Calculated properties

* TiNbTa<sub>2</sub>Si<sub>8</sub> [C222]: PBE DOS within ~0.4 eV of E<sub>F</sub> 0.320 states/eV per atom
* WMoO4 [Cm], at 1 GPa: PBE+D3(BJ) (remark: doubtful) m<sub>e</sub>* 0.65 m_e
* Ti3Mo3C2N4 [P-3m1], +1.2% shear strain between [11-20] and [1-100]: r2SCAN avg. NN distance r<sub>NN</sub> 2.158 angstrom, shortest bond length from N to its first coordination sphere 2.163 angstrom, d<sub>max</sub> from N to its first coordination shell 2.206 angstrom
* Hf2Pd [I4/mmm]: r2SCAN+rVV10 compression modulus 150 GPa
* PdAg5Sn2 [Pmm2], +3% biaxial strain in the (100) plane, other dimensions held: MACE-MPA-0 (machine-learned potential) ΔE vs. the undeformed cell 15.14 meV atom⁻¹, average in-plane stress (tensile positive) 3.922 GPa
* lanthanum aluminum germanide [P-6m2]: PBEsol+SOC (remark: doubtful) DOS within ~0.2 eV of E<sub>F</sub> 0.220 states/eV per atom
* Cd4CF4 [I4/mmm]: r2SCAN m<sub>e</sub>* 0.23 m_e
* Al<sub>3</sub>V<sub>2</sub>As<sub>3</sub> [R32], FM ordering: PBE DOS within ~0.2 eV of E<sub>F</sub> 0.532 states/eV per atom, spin polarization near the Fermi level -40.21 %, maximum site-projected spin moment 1.118 μB
* Ta<sub>2</sub>Tc<sub>3</sub>Fe [P6<sub>3</sub>/mmc]: PBE volume 15.3 A^3/atom
* TaWAl<sub>6</sub> [P4/mmm]: PBEsol a-axis length 3.821 angstrom, unit-cell parameter c 8.356 angstrom, volumetric mass density 7.170 g/cm3, avg. NN distance r<sub>NN</sub> 2.702 angstrom
* ordered GeS<sub>0.25</sub>Se<sub>0.75</sub> [Pm]: GW (G0W0@PBEsol) calculated energy gap 1.03 eV [experimental value: GeS0.25Se0.75 (alloy, Pnma): band gap = 1.27 eV (nanostructure, diffuse reflectance)]
* W2MoO9 [Cmmm], +2.4% biaxial strain in the (001) plane: PBEsol (remark: doubtful: the gap is so narrow that the bands may be inverted) m<sub>e</sub>* 0.23 m_e
* YSc<sub>2</sub>InN<sub>4</sub> [I4/mmm]: MACE-MPA-0 (machine-learned potential) E<sub>f</sub> -1.28 eV atom⁻¹
* Be<sub>2</sub>AlN<sub>2</sub>Cl [P-6m2]: PBEsol (remark: doubtful) m<sub>e</sub>* 0.55 m_e
* wurtzite indium(III) nitride [P6<sub>3</sub>mc]: PBEsol lowest zone-center optical phonon frequency (negative if imaginary) 75.74 cm^-1
* Ba4Hf2ZrTiO12 [I4mm], -1% uniaxial strain along [100]: PBE ΔE vs. the undeformed cell 1.229 meV atom⁻¹, longitudinal stress in uniaxial tension (+) or compression (−) -2.607 GPa